Formula, Space group, Case, Theory, Remark, Result, lab value
Cs2TaPAs, "Immm, #71", -, SevenNet-l3i5 (machine-learned potential), doubtful: it relaxed to a cell whose proportions differ from the given one's by over 8%, formation energy from the elements -0.09 eV per atom, -
Sr2HfTiO6, "Amm2, #38", -, MACE-MPA-0 (machine-learned potential), without LO-TO splitting, highest-frequency Γ mode without LO–TO splitting 778 cm^-1, -
h-BN, -, +1% uniaxial strain along [11-20], GFN1-xTB (tight binding), -, strain energy 2.172 meV atom⁻¹; uniaxial stress (tension positive) 7.561 GPa, -
Ti5NbC3N3, "P3m1, #156", -, PBEsol, -, average DOS within approximately ±0.4 eV of the Fermi level 0.334 states/eV per atom, -
Zr4As5P3, Pm, +2.25% shear strain between [010] and [100], PET-OMAD-S (machine-learned potential), -, strain energy 3.216 meV atom⁻¹; shear stress τ 2.550 GPa, -
CaCuP, "P63/mmc, #194", +1% biaxial strain in the (0001) plane, r2SCAN, -, mean atomic volume 18.6 Å3/atom, -
SnSSe, "P3m1, #156", -, PBE+D3(BJ), -, electron band mass 0.31 mₑ, -
PSe, "P-3m1, #164", -, B3LYP, "doubtful: the step to a band edge, which was taken from another method's bands, may not hold here", calculated minimum direct energy gap 0.490 eV, -
Ga2SeS, "P63mc, #186", -, HSE06@PBE, -, calculated bandgap energy 1.95 eV, -
ZnSiN2, "P3m1, #156", -, PBE, -, bulk modulus K 166 GPa, -
SiO2, "Fd-3m, #227", at 3 GPa, non-SCC DFTB (tight binding), -, mean atomic volume 15.9 Å3/atom, SiO2 (Fd-3m) at ambient pressure: volume = 15.04 Å³/atom (diffraction)
ScCd3C, Pm-3m, on the lattice of ScAg3C, SCAN, doubtful, average DOS within approximately ±0.2 eV of the Fermi level 0.321 states/eV per atom, -
CoPtAl, "F-43m, #216", -, PBEsol, without LO-TO splitting, highest-frequency Γ mode without LO–TO splitting 293 cm^-1, -
body-centered cubic Ag, -, -, LDA, -, mean atomic volume 16.2 Å3/atom, Ag (Fm-3m): volume = 16.87 Å³/atom (diffraction)
Mg3ZnO4, R-3m, -, PET-OMat-S+D3(BJ) (machine-learned potential), -, mean atomic volume 9.5 Å3/atom, -
BPS4, I222, -, PBEsol+D3, -, mean atomic volume 20.2 Å3/atom, volume = 22.15 Å³/atom (diffraction)
Pt2Bi3Sb, "P21, #4", -, PBEsol, -, calculated bandgap energy 0.00 eV, -
GeBiSbTe4, I-4m2, -, PBE, without LO-TO splitting, highest-frequency Γ mode without LO–TO splitting 101 cm^-1, -
HfTiO4, "P-4m2, #115", on the lattice of HfSnO4, TPSS, -, calculated bandgap energy 2.23 eV, "HfTiO4 (orthorhombic, Pbcn): optical gap = 3.42 eV (film, as deposited, indirect allowed transition, XPS Hf:Ti 0.48:0.52, optical absorption)"
TiMo3Ge8, "Pm, #6", "-3% uniaxial strain along [100], other dimensions held", PBEsol, -, average nearest-neighbor distance ⟨d_NN⟩ 2.562 Å; shortest center-to-vertex distance in the Mo coordination polyhedron 2.542 Å; longest Mo–neighbour distance in the first coordination sphere 2.881 Å, -
In7AlP2As6, "Pm, #6", -, PBE, -, shortest center-to-vertex distance in the In coordination polyhedron 2.575 Å; longest In–neighbour distance in the first coordination sphere 2.690 Å, -
WTe2, -, "atomically thin sheet, +1% biaxial strain in its plane", PBEsol, -, E_vac − E_VBM 4.79 eV, -
FeAl2B6, R-3m, -, optB88-vdW, doubtful: it includes the strain energy of another functional's geometry, formation energy from the elements -0.08 eV per atom, -
InB5N2Sb4, "P3m1, #156", -, PBEsol, -, average DOS within approximately ±0.4 eV of the Fermi level 0.153 states/eV per atom, -
orthorhombic SiS2, Ibam, -, SevenNet-0+D3(BJ) (machine-learned potential), -, mean atomic volume 23.7 Å3/atom, volume = 24.96 Å³/atom (diffraction)
W2SSeTe2, "P3m1, #156", -1.5% biaxial strain in the (0001) plane, r2SCAN+D3(BJ), -, lowest ω_opt(Γ) (< 0 if imaginary) 23.12 cm^-1, -
CaCu5-type LaCo5, P6/mmm, -, PBEsol, -, mean atomic volume 13.8 Å3/atom, volume = 14.96 Å³/atom (diffraction)
MoReTe4, P-6m2, at 3 GPa, HSEsol, -, total magnetic moment per atom 0.17 μ_B/atom, -
In4Al4As3Sb5, Pmm2, -, PBEsol, -, formation energy from the elements -0.15 eV per atom, -
Ga3AlN4, Cm, +1% biaxial strain in the (001) plane, PBE, -, longest Al–neighbour distance in the first coordination sphere 1.931 Å; out-of-plane strain normal to (001) -0.699 %, -
Mg2SnGeO6, R3, -1.6% uniaxial strain along [1-100], PBEsol, doubtful, hole conductivity effective mass (directional harmonic mean) 1.732 mₑ, -
Be12Co, "I4/mmm, #139", -, PET-OMat-S (machine-learned potential), -, mean atomic volume 8.0 Å3/atom, -